According to r2SCAN+D3(BJ), SiBr4 (C2/c) (at 8 GPa) has a V/N of 24.0 Å3/atom. Experimentally, SiBr4 (P21/c) at ambient pressure has a volume of 33.91 Å³/atom (147 K, diffraction).
According to EAM (force field), TiFe$_3$Al$_2$ (P4/mmm) (-3.6% biaxial strain in the (001) plane) (remark: doubtful: it relaxed to a cell whose proportions differ from the given one's by over 8%) has a V/N of 14.9 Å3/atom.
According to r2SCAN meta-GGA, Pd$_{12}$AuSn$_3$ (P4/mmm) (+1% uniaxial strain along [001]) has a V/N of 16.0 Å3/atom.
At the HSE06 hybrid DFT level, WRu (Pmma) shows a V/N of 14.5 Å3/atom.
At the PET-OMAD-S (machine-learned potential) level, HfTa$_4$C$_3$N (Cm) (-0.5% uniaxial strain along [100]) shows a V/N of 12.0 Å3/atom.
At the DFT (PBEsol) level, Ag7Ni2Sn2Sb (P-3m1) (at 12 GPa) shows a V/N of 15.7 Å3/atom.
According to r2SCAN meta-GGA, Ti$_2$VW$_3$ (P4/mmm) has a V/N of 15.4 Å3/atom.
According to PET-MAD-S 1.6 (machine-learned potential), Pb$_3$GeS$_2$SeTe (I4mm) has a V/N of 28.7 Å3/atom.
According to PET-OMAD-S+D3(BJ) (machine-learned potential), C14H12O8S4 (P-1) (at 4.5 GPa) has a V/N of 8.6 Å3/atom. Experimentally, C14H12O8S4 (P-1) at ambient pressure has a volume of 11.43 Å³/atom (100 K, diffraction).
According to optB88-vdW, Ir$_2$Rh$_3$Ag (P3m1) has a V/N of 14.9 Å3/atom.
At the HSE03 level, Co2Pt2Ni3 (C2/m) (+0.8% uniaxial strain along [010]) shows a V/N of 12.8 Å3/atom.
According to DFT (PBEsol), Mg$_6$Si$_2$NF (Fm$\bar{3}$m) (-1.6% biaxial strain in the (111) plane) has a V/N of 15.2 Å3/atom.
At the DFT (PBEsol) level, Hg$_2$Ge$_2$SeS (Fmm2) shows a V/N of 23.8 Å3/atom.
At the r2SCAN meta-GGA level, YPd$_4$Cu$_2$Si (R$\bar{3}$m) (-1.5% biaxial strain in the (0001) plane) shows a V/N of 15.1 Å3/atom.
According to DFT (PBEsol), Ba2PbTiO6 (Fm-3m) has a V/N of 14.0 Å3/atom.
At the DFT (PBEsol) level, AgCu8In3 (R3m) shows a V/N of 14.1 Å3/atom.